DFT results

With PET-MAD-S 1.6 (machine-learned potential), we obtain for trigonal BiKF6 (No. 149) (remark: without LO-TO splitting) a top optical phonon of 556 cm-1. With EAM (force field), we obtain for monoclinic Au2Pt (No. 12) (-1.2% axial strain in the [100] direction) (remark: without LO-TO splitting) a top optical phonon of 140 cm-1. Calculations on Na2Rh (Fm-3m) (at 2 GPa) with CHGNet 0.3.0 (machine-learned potential) (remark: without LO-TO splitting) yield a top optical phonon of 182 cm-1. With SevenNet-l3i5 (machine-learned potential), we obtain for tetragonal NiRhMg4 (No. 123) (remark: without LO-TO splitting) a top optical phonon of 285 cm-1. With rVV10, we obtain for monoclinic ordered In0.5Ga0.5SbSeTe2 (No. 6) (remark: without LO-TO splitting) a top optical phonon of 179 cm-1. With PBEsol, we obtain for hexagonal Sn2Ag2Ni (No. 187) (remark: without LO-TO splitting) a top optical phonon of 205 cm-1. With PBEsol, we obtain for orthorhombic Al3NP2 (No. 44) (at 20 GPa) (remark: without LO-TO splitting) a top optical phonon of 780 cm-1. Calculations on LaTiAs2 (R-3m) with HSE06 (remark: without LO-TO splitting) yield a top optical phonon of 264 cm-1. Calculations on AlB2-type CrB2 ([1-100], [11-20] shear strain component = +1.5%) with PBEsol (remark: without LO-TO splitting) yield a top optical phonon of 958 cm-1. With r2SCAN, we obtain for tetragonal ordered Mg0.6Zn0.4Te (No. 119) (lattice parameters set to Cd3Zn2Te5 values) (remark: without LO-TO splitting) a top optical phonon of 290 cm-1. With PBEsol, we obtain for tetragonal CdSe (No. 136) ([110], [001] shear strain component = +2.4%) (remark: without LO-TO splitting) a top optical phonon of 195 cm-1. With PBEsol, we obtain for tetragonal GaZnBa (No. 129) (remark: without LO-TO splitting) a top optical phonon of 170 cm-1. Measurements on ZrSiO4 (I41/a) find a highest zone-centre phonon of 887 cm⁻¹ (298 K, Raman). With PBEsol, we obtain for scheelite-type ZrSiO4 (remark: without LO-TO splitting) a top optical phonon of 875 cm-1. Calculations on orthorhombic SnZnPbTe3 (No. 44) with LDA (remark: without LO-TO splitting) yield a top optical phonon of 126 cm-1. With r2SCAN, we obtain for orthorhombic GaNb (No. 63) (-1.5% biaxial (010) strain at constant perpendicular cell length) (remark: without LO-TO splitting) a top optical phonon of 317 cm-1. Calculations on tetragonal ordered PbS0.2Se0.6Te0.2 (No. 107) (-2.25% axial strain in the [001] direction) with HSE06 (remark: without LO-TO splitting) yield a top optical phonon of 199 cm-1. Calculations on tetragonal ZnTiZr2 (No. 123) with PBEsol (remark: without LO-TO splitting) yield a top optical phonon of 234 cm-1. Calculations on trigonal ordered Ge0.2Si0.8C (No. 156) with r2SCAN (remark: without LO-TO splitting) yield a top optical phonon of 932 cm-1. With PBEsol, we obtain for Al4BAs3Sb2 (R3m) (remark: without LO-TO splitting) a top optical phonon of 601 cm-1. With PBEsol, we obtain for orthorhombic CuRb2Br3Cl (No. 38) (lattice parameters set to Rb2AgBr3Cl values) (remark: without LO-TO splitting) a top optical phonon of 277 cm-1. Calculations on orthorhombic ordered In0.8Al0.2N (No. 44) (+1.2% axial strain in the [010] direction) with PBEsol (remark: without LO-TO splitting) yield a top optical phonon of 658 cm-1. With HISS+SOC, we obtain for rhombohedral ZnFr4P2 (No. 166) (remark: without LO-TO splitting) a top optical phonon of 414 cm-1. With r2SCAN, we obtain for monoclinic Hg2Zn4Se4TeS (No. 8) (remark: without LO-TO splitting) a top optical phonon of 264 cm-1. With r²SCAN+D3(BJ), we obtain for tetragonal Al2NP (No. 115) (remark: without LO-TO splitting) a top optical phonon of 628 cm-1.